At the DFT-r2SCAN level, Sn2SbTaO6 (space group P4/mmm) (at 8 GPa) shows a volume of 13.3 Å³ per atom.
According to PET-OMAD-S (machine-learned potential), RhCu3 (space group Cmmm) (-1.5% biaxial strain in the (001) plane) has an energy relative to the unstrained cell of 4.676 meV/atom and a mean in-plane stress, positive in tension of -4.194 GPa.
According to MACE-MPA-0 (machine-learned potential), InSbNi2O6 (space group R3) (+1% biaxial strain in the (0001) plane) has an energy relative to the unstrained cell of 2.325 meV/atom and a mean in-plane stress, positive in tension of 3.233 GPa.
According to DFT-r2SCAN, NaCsTe (space group P4/nmm) has a formation energy of -0.93 eV per atom.
According to PBEsol+D3(BJ), ordered Mg2Si0.5Ge0.5 (space group P4/mmm) (+3% uniaxial strain along [100], other dimensions held) has a calculated band gap of 0.00 eV.
Experiment gives WO3 (P21/c) a volume of 13.24 Å³/atom (diffraction). At the DFT-PBE level, ReO3-type tungstic oxide shows a volume of 14.0 Å³ per atom.
According to DFT-PBEsol, ordered W0.125Mo0.875N (space group P-6m2) has an elastic constant C44 of 242.2 GPa.
At the SevenNet-l3i5 (machine-learned potential) level, ordered InGa0.5Al0.5Se3 (space group R3) (+2.25% uniaxial strain along [0001]) shows a volume of 24.5 Å³ per atom.
At the PET-OMat-S+D3(BJ) (machine-learned potential) level, In3P2As (space group P3m1) (+1.5% biaxial strain in the (0001) plane, other dimensions held) shows an energy relative to the unstrained cell of 5.212 meV/atom and a mean in-plane stress, positive in tension of 2.038 GPa.
At the vdW-DF-cx level, PtWSe2Te2 (space group Pm) shows a calculated band gap of 0.00 eV.
At the DFT-PBEsol level, HfSn5N8 (space group F-43m) (on the lattice of GeSn5N8) shows a mean distance to the nearest neighbour of 2.083 Å and a mean distance from the Hf site to its 4 nearest neighbours of 2.039 Å.
In experiments on Ta2O5 (α, orthorhombic (low)), the density is 8.3 g/cm³. At the DFT-PBEsol level, tantalum(V) oxide (Ta2O5) (space group Pbam) shows a lattice constant a of 5.703 Å, a lattice constant b of 11.96 Å, a lattice constant c of 3.572 Å, a density of 6.022 g/cm³, a mean distance to the nearest neighbour of 1.864 Å and a shortest distance from O to its first shell of neighbours of 1.821 Å.
According to GW (G0W0 from PBE), WMo3Se8 (space group Pmm2) has a calculated smallest direct gap of 1.412 eV.
According to DFT-PBE, AlBP2 (space group P3m1) (-1% biaxial strain in the (0001) plane) has an electron effective mass of 0.42 electron masses.
According to DFT-r2SCAN, ordered Ga0.5Al0.5N (space group Cm) has a calculated band gap of 3.13 eV.
At the r²SCAN+rVV10 level, ordered Sc0.5In0.5N (space group R-3m) shows a lowest optical phonon at the zone centre (negative if imaginary) of 146.3 cm⁻¹.
At the DFT-PBEsol level, TiWC (space group P3m1) (at 5 GPa) shows a lowest optical phonon at the zone centre (negative if imaginary) of 190.8 cm⁻¹.
According to PBE0@PBE, AgAuO (space group Cmme) (+1.6% uniaxial strain along [100]) has a calculated smallest direct gap of 2.457 eV.
According to SCAN, ordered GeS0.5Se0.5 (space group C2/m) (remark: doubtful: it includes the strain energy of another functional's geometry) has a formation energy of -0.18 eV per atom.
According to DFT-PBEsol, stannite Cu2HgSiTe4 (-2.4% biaxial strain in the (001) plane) (remark: without LO-TO splitting) has a highest zone-center phonon of 361 cm⁻¹.
According to EAM (force field), Mg2PtPb (space group P6_3/mmc) has an elastic constant C11 of 64.21 GPa, an elastic constant C12 of 70.57 GPa, an elastic constant C13 of 27.87 GPa, an elastic constant C33 of 70.65 GPa and an elastic constant C44 of 9.51 GPa.
According to DFT-PBEsol, Ag2CuAl (space group C2/c) has a volume of 14.9 Å³ per atom.
According to HSEsol, a two-dimensional structure of Pb3GeSSe2Te has a calculated smallest direct gap of 1.563 eV.
At the GW (G0W0 from PBE) level, ScYAl2N4 (space group Pm) shows a calculated smallest direct gap of 3.595 eV.
According to DFT-PBE, ZrSi2N4 (space group Pm) (remark: doubtful) has a hole mass (harmonic mean over directions) of 1.583 m_e.
At the PW91 level, ordered Sn0.25Ge0.25Si0.5O2 (space group C2) shows a calculated smallest direct gap of 3.468 eV.
At the DFT-PBEsol level, V6SiAs (space group Pm-3) shows a density of states within about 0.2 eV of the Fermi level of 1.070 states/eV per atom.
At the DFT-PBE level, ordered AlP0.5As0.5 (space group P-4m2) shows a volume of 22.2 Å³ per atom.
At the r²SCAN+rVV10 level, Th2Pd (space group I4/mcm) shows a density of states within about 0.2 eV of the Fermi level of 0.984 states/eV per atom.
According to PET-OMAD-S (machine-learned potential), a two-dimensional structure of HfSn3Se8 (+2% biaxial strain in its plane) has an energy relative to the unstrained cell of 7.296 meV/atom and a mean in-plane stress, positive in tension of 1.350 N/m.
According to DFT-PBEsol, La2CoSiO6 (space group P4/mmm) has a lattice constant a of 3.741 Å, a lattice constant c of 7.663 Å, a density of 7.135 g/cm³ and a mean distance to the nearest neighbour of 1.968 Å.
According to DFT-r2SCAN, ZrSn4S8Se2 (space group P3m1) (remark: doubtful: it includes the strain energy of another functional's geometry) has a formation energy of -0.73 eV per atom.